| Crystal | Symmetry | System | Method | Remark | Result | experiment |
|---|---|---|---|---|---|---|
| stannite Cu$_2$HgGeS$_4$ | - | +0.75% (001) biaxial strain | r2SCAN meta-GGA | - | lattice strain Δd/d$_0$ of the (001) planes -1.002 % | - |
| HfZr2CN2 | I4mm | - | MACE-MPA-0 (machine-learned potential) | - | lowest zone-centre optic mode frequency (negative when imaginary) 120.9 cm^-1 | - |
| Ti$_2$Co$_2$NiSi$_4$ | P3m1 | -0.75% (11$\bar{2}$0) biaxial strain | MACE-MPA-0 (machine-learned potential) | - | volume per atom 13.8 Å3/atom | - |
| hexagonal MnPtGa | P6$_3$/mmc | FM | DFT-LDA | - | electronic DOS in a window of about ±0.4 eV centered on the Fermi energy 0.595 states/eV per atom; spin polarization near the Fermi level -30.84 %; largest atomic spin magnetic moment 3.461 Bohr magnetons | - |
| PtFe | R-3m | - | DFT (PBE) | - | volume per atom 14.1 Å3/atom | PtFe (P4/mmm): volume 13.70 Å³/atom (diffraction) |
| CoNiSi$_2$Bi$_2$ | R3m | - | MACE-MPA-0 (machine-learned potential) | - | lowest zone-centre optic mode frequency (negative when imaginary) 47.14 cm^-1 | - |
| Hf$_3$Zr$_2$TiN$_6$ | Cm | [100] axis strained uniaxially by -1% | MACE-MPA-0 (machine-learned potential) | - | volume per atom 11.5 Å3/atom | - |
| YCrO3 | Pnma | +3.6% shear strain between [100] and [001] | HSE06 hybrid DFT | not the ground state | largest atomic spin magnetic moment 2.854 Bohr magnetons | unstrained YCrO3 (orthorhombic perovskite, Pnma): ordered moment 2.45 μB (for Cr, 12 K, neutron powder diffraction) |
| ordered MoSe$_{1.25}$S$_{0.75}$ | Cm | [010] axis strained uniaxially by -1% | LAK | doubtful | average electron effective mass 0.64 mₑ | - |
| GeSe | - | sheet, uniaxial Δa/a$_0$ = +3%, with a the shortest lattice vector | DFT (PBEsol) | doubtful: the k-points may have missed a band edge, or a crossing of bands | electron affinity χ 3.60 eV | - |
| full-Heusler MnCo$_2$Ge | - | - | AM05 | - | calculated band gap E$_g$ 0.00 eV | band gap 0 eV (L21 Heusler, metallic, no gap) |
| WS$_3$ | Pm$\bar{3}$m | - | rVV10 | doubtful: it includes the strain energy of another functional's geometry | formation energy from the elements -0.10 eV/atom | - |
| KYSi$_2$O$_6$ | P4/mmm | at 4 gigapascals | PET-OMat-S (machine-learned potential) | - | volume per atom 9.5 Å3/atom | - |
| PtNiGeSi | P2$_1$ | +3% (100) biaxial strain | r2SCAN meta-GGA | - | calculated band gap E$_g$ 0.00 eV | - |
| AlB$_3$N$_3$P | Cm | - | PET-OMat-S (machine-learned potential) | - | formation energy from the elements -0.64 eV/atom | - |
| Sr$_2$HfGeO$_6$ | Fm$\bar{3}$m | - | DFT (PBE) | - | polycrystalline Poisson's ratio ν (Hill average) 0.249; speed of sound (longitudinal, polycrystalline) 6.709 km/s; aggregate shear-wave velocity V$_S$ 3.877 km/s; elastic Debye temperature θ$_D$ 548.6 K | - |
| YScIn$_2$O$_6$ | R3 | - | DFT-LDA | - | calculated minimum direct energy gap 2.845 eV | - |
| TiSnS$_4$ | - | sheet, uniaxial Δa/a$_0$ = +1.5%, with a the shortest lattice vector | DFT (PBE) | - | lattice parameter along the a axis 3.602 Å; cell length b 6.274 Å; mean nearest-neighbor separation 2.490 Å; thickness excluding van der Waals radii 2.889 Å; d$_{min}$(Ti–first shell) 2.464 Å; longest Ti–neighbour distance in the first coordination sphere 2.492 Å | - |
| ZrTiN2 | R-3m | +2% biaxial strain in the (0001) plane | CHGNet 0.3.0 (machine-learned potential) | - | strain energy E$_s$ 4.957 meV/atom; mean in-plane stress σ$_∥$ (positive = tensile) 3.802 GPa | - |
| NaRhO2 | R-3m | - | DFT (PBEsol) | doubtful | electronic DOS in a window of about ±0.2 eV centered on the Fermi energy 0.228 states/eV per atom | - |
| Sr$_3$Ta$_2$SnO$_9$ | P4/mmm | - | MACE-MPA-0 (machine-learned potential) | - | elastic stiffness constant C$_{44}$ 55.49 GPa; polycrystalline Poisson's ratio ν (Hill average) 0.279; speed of sound (longitudinal, polycrystalline) 5.739 km/s; aggregate shear-wave velocity V$_S$ 3.180 km/s; elastic Debye temperature θ$_D$ 441.2 K | - |
| Pb$_2$TiSnO$_6$ | P4/mmm | - | DFT (PBEsol) | - | formation energy from the elements -1.93 eV/atom | - |
| FeGa$_2$S$_4$ | - | sheet, isotropic in-plane strain of +2.25% | DFT (PBEsol) | - | mean nearest-neighbor separation 2.300 Å; thickness excluding van der Waals radii 8.977 Å; d$_{min}$(S–first shell) 2.231 Å; longest S–neighbour distance in the first coordination sphere 2.460 Å | - |
| Ta2O5 | I4/mmm | - | DFT (PBE) | - | relative energy E$_{rel}$ (reference: Cm structure) 52.78 meV/atom | - |
| Cs$_4$BiTaF$_{12}$ | P$\bar{3}$m1 | - | PW91 | - | volume per atom 22.3 Å3/atom | - |
| InAl$_3$N$_3$As | P3m1 | - | DFT (PBEsol) | - | formation energy from the elements -0.60 eV/atom | - |
| L10 NiAu | - | FM | r²SCAN+rVV10 | - | net magnetic moment μ 0.26 Bohr magnetons per atom | - |
| CuAlO$_2$ | I$\bar{4}$2d | +1.6% (001) biaxial strain | rigid-ion Morse (force field) | - | volume per atom 9.3 Å3/atom | unstrained CuAlO2 (R-3m): volume 10.04 Å³/atom (diffraction) |
| SrPbSn2O6 | Pmn21 | - | SevenNet-l3i5 (machine-learned potential) | - | elastic Debye temperature θ$_D$ 414.4 K | - |
| ordered Hg$_{0.5}$Cd$_{0.5}$S$_{0.5}$Te$_{0.5}$ | R3m | with the lattice vectors of HgZnSTe | DFT (PBE) | - | electronic DOS in a window of about ±0.2 eV centered on the Fermi energy 0.040 states/eV per atom | - |
| Cu$_3$Al$_5$ | Pm | -1.2% (001) biaxial strain | EAM (force field) | - | volume per atom 13.2 Å3/atom | - |
| VWN$_2$ | Amm2 | [001] axis strained uniaxially by +1.5% | DFT (PBEsol) | - | lattice parameter along the a axis 2.795 Å; cell length b 5.458 Å; lattice parameter c 9.825 Å; crystal density 11.64 g/cm3; mean nearest-neighbor separation 2.108 Å; d$_{min}$(N–first shell) 2.101 Å | - |